Calculated properties

crystal; symmetry; case; experiment; functional; remark; volume [Å³/atom]
monoclinic Al2Y2GeSi; C2/m; ε_biax = +3% in the (100) plane; -; PET-OMAD-S (machine-learned potential); -; 20
monoclinic NiFe3O6; Pc; -; -; PBE+U; -; 10
GeZrO4; Cmmm; +2% uniaxial strain along [010]; unstrained GeZrO4 (I41/a): volume = 10.41 Å³/atom (diffraction); rigid-ion Morse (force field); -; 11
hexagonal Cu9Ni; P-6m2; uniaxial [11-20] strain of -2%; -; EAM (force field); -; 12
tetragonal WZrLi2O6; P4/m; -; -; GGA-PBEsol; -; 12
orthorhombic TaS; Pnma; -; -; GGA-PBE; -; 16
rhombohedral OsNbLi2O6; R3; ε_biax = -1.2% in the (0001) plane; -; SevenNet-0 (machine-learned potential); -; 11
FeOCl-type TiNBr; -; -; volume = 18.26 Å³/atom (diffraction); PBE+D2; -; 18
ZrNb3Si2Ge2; Pmm2; -; -; GGA-PBEsol; -; 17
rhombohedral In5P3As2; R3m; pressure: 6 GPa; -; GGA-PBEsol; -; 24
monoclinic Ga2O3; -; ε_biax = -0.75% in the (010) plane; unstrained Ga2O3 (C2/m): volume = 10.44 Å³/atom (273 K, diffraction); GFN1-xTB (tight binding); -; 11
Cu2CdSnO4; P-3m1; at 2 GPa; -; PBE+D3(BJ); -; 12
trigonal GaInAsSb; P3m1; ε_biax = +1% in the (0001) plane; -; GGA-PBE; -; 31
tetragonal In2BSb3; I-4m2; -; -; GGA-PBEsol; -; 28
tetragonal MnP4; I4/mmm; input structure in space group I4/mmm; MnP4 (P-1): volume = 14.60 Å³/atom (diffraction); PET-OMat-S (machine-learned potential); not the ground state; 15
Nb3Mo3PtAl; R3; -2% uniaxial strain along [0001]; -; GGA-PBE; -; 16